DFT results

## cubic FeIrNiGa (F4̄3m)
PBEsol results
net magnetization: 0.89 μ_B/atom

## monoclinic C₈H₆S₂ (P2₁/c), shear strain of +1.2% between the [001] and [010] directions
vdW-DF2 results
calculated bandgap: 2.47 eV

## cubic Nb₃Ru (Pm3̄n), +1% axial strain in the [111] direction
PBEsol results
V/N: 16.6 Å³/atom

## tetragonal Fe₄CoMn₃ (P4/mmm)
PET-OMat-S (machine-learned potential) results
remark: without LO-TO splitting
highest optical phonon frequency at Γ: 269 cm^-1

## monoclinic Pd₂Ni₂SnGe (C2/m)
SevenNet-0 (machine-learned potential) results
V/N: 15.0 Å³/atom

## tetragonal NbMoPt₆ (P4/mmm), (001)-plane biaxial strain: -1.5%
PBEsol results
relative change in the (001) interplanar spacing: 1.749 %

## monoclinic K₃NaAu₂As₂ (Pm), external pressure of 4 GPa
HSE06 results
longest As bond length in the first coordination shell: 2.491 Å
relative volume variation: -11.93 %

## rhombohedral SrAl₂SnO₆ (R32)
SevenNet-l3i5 (machine-learned potential) results
lowest optical phonon frequency at Γ (imaginary shown as negative): -215.0 cm^-1

## C6H2Br2N2O (P212121), at 2 GPa
r2SCAN+D3(BJ) results
V/N: 12.5 Å³/atom
lab value: C6H2Br2N2O (P212121) at ambient pressure: volume 13.87 Å³/atom (200 K, diffraction)

## tetragonal CSe₂ (P4₂/mnm), external pressure of 1.5 GPa
HSE06+D3 results
cell parameter a: 5.281 Å
lattice parameter c: 5.942 Å
density ρ: 3.406 g cm⁻³
nearest-neighbor distance averaged over all atoms: 1.682 Å
smallest first-neighbour distance of selenium: 1.682 Å
longest Se bond length in the first coordination shell: 1.682 Å

## tetragonal MgK₂SnS₄ (P4̄2m)
PBEsol results
E_form: -0.95 eV atom⁻¹

## PbHg2S2Se (Cmc21)
WC results
calculated bandgap: 1.39 eV

## triclinic Ti₄Se₆TeS (P1), lattice fixed to that of Mo₄Se₆TeS
HSE06+D3(BJ) results
N(E) within ~0.4 eV of EF: 0.160 states/eV per atom

## tetragonal La₂Pd₄GaAl₃ (P4̄m2)
r2SCAN+SOC results
V/N: 19.7 Å³/atom

## tetragonal Mn₃Fe₃Co₂Ni₂ (P4mm)
MEAM (force field) results
elastic stiffness coefficient c44: 75.11 GPa
VRH Poisson's ratio: 0.348
longitudinal wave speed cL in a polycrystal: 5.586 km s⁻¹
speed of sound (shear waves, polycrystal): 2.695 km s⁻¹
Debye temperature (elastic): 398.1 K

## orthorhombic Ga₅Al₂N₇ (Imm2), Imm2-ordered, unlike-pair fraction 29%
PET-OMAD-S (machine-learned potential) results
Hill-averaged shear modulus GH: 103.5 GPa
E_Hill: 261.4 GPa
VRH Poisson's ratio: 0.263
empirical Vickers hardness estimate: 15.62 GPa
longitudinal wave speed cL in a polycrystal: 7.768 km s⁻¹
speed of sound (shear waves, polycrystal): 4.402 km s⁻¹

## tetragonal ZrPt₂Ni (I4/mmm)
HSE06 results
V/N: 15.2 Å³/atom

## tetragonal Co₂NiGa₃ (P4/mmm), -1.5% biaxial strain in (001), no Poisson relaxation
OFR2 results
N(E) within ~0.2 eV of EF: 0.438 states/eV per atom
E(ε) − E(0): 8.049 meV/atom
mean in-plane stress σ∥ (positive = tensile): -6.631 GPa

## orthorhombic CsRbCd₂SbAs (Imm2)
HSE06 results
cell parameter a: 6.777 Å
b-axis length: 6.798 Å
lattice parameter c: 17.68 Å
density ρ: 5.218 g cm⁻³
nearest-neighbor distance averaged over all atoms: 3.126 Å

## trigonal TiRuNi₂Si₅ (P3m1)
r²SCAN results
calculated bandgap: 0.00 eV

## monoclinic PS₂ (C2)
r2SCAN0 results
calculated smallest valence-to-conduction band gap at the same k-point: 4.070 eV

## Na2ScCoO4 (P2/m)
SCAN+rVV10 results
E_form: -2.44 eV atom⁻¹

## trigonal CuNi₂In₂ (P3̄m1)
MACE-MPA-0 (machine-learned potential) results
V/N: 16.4 Å³/atom

## monoclinic ScSe₂ (C2/m)
HSE06 results
calculated bandgap: 0.94 eV